Calculated properties

DFT-PBE gives U2H2Te (I4/mmm) a net magnetization of 0.65 μB per atom.
DFT (r2SCAN) predicts that RbMnBr3 (Pm-3m) has an atomic volume of 30.4 A^3/atom. When RbMnBr3 (P63/mmc) is measured, the volume is 31.55 Å³/atom (diffraction).
DFT-PBE predicts that GaTeBr (P21/c) has an E_form of -0.59 eV/atom.
DFT (r2SCAN) predicts that KTaO3 (Pm-3m) has a mass per unit volume of 7.01 g/cc, an energy above the lowest-energy combination of other phases of -87 meV per atom and a cohesive energy E_c of 6.37 eV/atom. Experimentally, it has a density of 7.013 g/cm³ (perovskite type, X-ray cell volume).